Crystal	Symmetry	Case	Method	V/N [A^3/atom]	experiment
L10 NiZn	P4/mmm	-	WC	11.5	volume 12.19 Å³/atom (diffraction)
CaCdZnS$_{3}$	No. 156	-	PET-OMat-S (machine-learned potential)	25.7	-
AgS	No. 216	-	DFT (LDA)	21.0	-
ordered MoS$_{1.25}$Te$_{0.75}$	No. 6	+3% [010] uniaxial strain	PET-MAD-S 1.6+D3(BJ) (machine-learned potential)	21.1	-
Ho2Fe4Si5	Ibam	-	DFT (PBE)	14.3	-
ordered BaZr$_{0.5}$Ti$_{0.5}$O$_{3}$	No. 123	-	DFT (r2SCAN)	13.9	-
Se	No. 12	-	DFT (LDA)	21.4	Se (P21/c): volume 28.47 Å³/atom (173 K, diffraction)
YSc2InN4	P2/m	+0.5% uniaxial strain along [001]	DFT (PBEsol)	12.4	-
ScLuAl$_{2}$O$_{6}$	No. 14	at 6 GPa	DFT (PBEsol)	10.5	-
δ′-NbN	-	+1% [0001] uniaxial strain	DFT (PBEsol)	10.5	unstrained NbN (P63/mmc): volume 10.55 Å³/atom (diffraction)
ordered Hf$_{0.75}$Ti$_{0.25}$N	No. 11	under biaxial strain of +1.2% in the (100) plane	PET-OMat-S (machine-learned potential)	11.4	-
In$_{2}$GaSeS$_{3}$	No. 156	+3% [11$\bar{2}$0] uniaxial strain	r2SCAN+D3(BJ)	24.7	-